1. C₅H₈N₆O in #2: r2SCAN meta-GGA band gap Eg neglecting spin-orbit coupling (r2SCAN) 3.38 eV
2. BiLaRb₂Se₄ in #10: r2SCAN meta-GGA band gap Eg neglecting spin-orbit coupling (r2SCAN) 2.10 eV
3. AgCs₆Cl₅ in #12: r2SCAN meta-GGA band gap Eg neglecting spin-orbit coupling (r2SCAN) 2.91 eV
4. In3IBr2 in I4/mmm: r2SCAN meta-GGA band gap Eg neglecting spin-orbit coupling (r2SCAN) 0.96 eV
5. S2O5F2 in P-421c: r2SCAN meta-GGA band gap Eg neglecting spin-orbit coupling (r2SCAN) 6.74 eV
6. C₁₁H₁₂N₄S₂ in #2: r2SCAN meta-GGA band gap Eg neglecting spin-orbit coupling (r2SCAN) 2.12 eV
7. PtTeCl₂ in #2: r2SCAN meta-GGA band gap Eg neglecting spin-orbit coupling (r2SCAN) 1.32 eV
8. POF₃ in #164: r2SCAN meta-GGA band gap Eg neglecting spin-orbit coupling (r2SCAN) 6.86 eV
9. C12H18N4NiO3 in P-1: r2SCAN meta-GGA band gap Eg neglecting spin-orbit coupling (r2SCAN) 1.80 eV
10. KCsSeO₃ in #164: r2SCAN meta-GGA band gap Eg neglecting spin-orbit coupling (r2SCAN) 4.65 eV
11. In₃Tl₂RbCl₆ in #12: r2SCAN meta-GGA band gap Eg neglecting spin-orbit coupling (r2SCAN) 2.48 eV
12. In₂YTlO₆ in #146: r2SCAN meta-GGA band gap Eg neglecting spin-orbit coupling (r2SCAN) 1.73 eV
13. Rb₂Ga₂O₉P₂ in #2: r2SCAN meta-GGA band gap Eg neglecting spin-orbit coupling (r2SCAN) 4.79 eV
14. MgNaHSe in #166: r2SCAN meta-GGA band gap Eg neglecting spin-orbit coupling (r2SCAN) 3.60 eV
15. GeAs₂ in #55: r2SCAN meta-GGA band gap Eg neglecting spin-orbit coupling (r2SCAN) 0.97 eV; vs observed: band gap = 1.06 eV
16. Pa₂ThO₇ in #166: r2SCAN meta-GGA band gap Eg neglecting spin-orbit coupling (r2SCAN) 3.34 eV